First-principles data

When calcium metatantalate (CaTa$_2$O$_6$) (P4/mmm) is calculated with HSE, the volume is 13.4 Å^3/atom. Measurements on CaTa2O6 (Pnma) find a volume of 12.41 Å³/atom (diffraction).
When AgCu$_2$ (P6$_3$/mmc) is calculated with r²SCAN, the volume is 13.8 Å^3/atom.
When Cu$_2$LuLaO$_5$ (Cm) (+1.2% uniaxial strain parallel to [010]) is calculated with MACE-MPA-0 (machine-learned potential), the volume is 13.1 Å^3/atom.
When InHfS$_2$ (R$\bar{3}$m) is calculated with GGA-PBEsol, the volume is 23.3 Å^3/atom.